Computed values

Q: What does r2SCANh give for Sb₂MoO₆ in Aea2?
A: The calculated E_g^dir is 2.850 eV.

Q: What does r2SCAN0 give for Cu₂NbVO₆ in R3 (uniaxial [0001] strain of -1.5%)?
A: The calculated E_g^dir is 2.397 eV.

Q: What does HSE06+D3(BJ) give for C4HN5 in P21/c (+2.4% biaxial strain in the (010) plane)?
A: The calculated E_g^dir is 5.277 eV.

Task: estimate the sX-LDA result for Ba₂Sr₂Se₃Te in Pmmm (ε_biax = +2% in the (001) plane, all other strains zero).
Answer: calculated E_g^dir 2.313 eV

Q: What does DFT (LDA) give for C₆Cl₂P₂S₄ in P2₁/c (remark: doubtful: the gap is so narrow that the bands may be crossed or inverted)?
A: The calculated E_g^dir is 0.677 eV.

Task: estimate the hybrid DFT (HSE06) result for Pb3ZnSe2Te2 in R-3m.
Answer: calculated E_g^dir 0.886 eV

Q: What does DD-r2SCANH give for B2 BaS?
A: The calculated E_g^dir is 2.903 eV.
When BaS (phase not stated) is measured, the smallest direct gap is 3.94 eV (2 K, at X).

Task: estimate the hybrid DFT (HSE06) result for wurtzite-stannite Cu2CdGeS4 in Pmn21 (+1.6% uniaxial strain along [001]).
Answer: calculated E_g^dir 1.745 eV, strain energy 1.587 meV/atom and σ_uniaxial (tensile > 0) 1.759 GPa
When unstrained Cu2CdGeS4 (Pmn21) is measured, the band gap is 2.04 eV (powder, external quantum efficiency edge).